Calculated properties

| Compound | Symmetry | System | Theory | Computed E_g [eV] | experiment |
|---|---|---|---|---|---|
| (001) orthorhombic TaNb₅Ru₆ surface | Immm, No. 71 | 12.6-Å-thick slab | r2SCAN+SOC | 0.00 | - |
| (100) tetragonal CaPd₂In₇ surface | I4/mmm, No. 139 | 6.9-Å-thick slab | HSE12 | 0.00 | - |
| SbS2 | C2/m | sheet, 2 layers | TM | 1.35 | - |
| (112̄0) CuPt-ordered Ga₂PAs surface | - | 5.9-Å-thick slab | GLLB-SC | 1.02 | bulk Ga2PAs (alloy, F-43m): band gap = 2.0 eV (300 K) |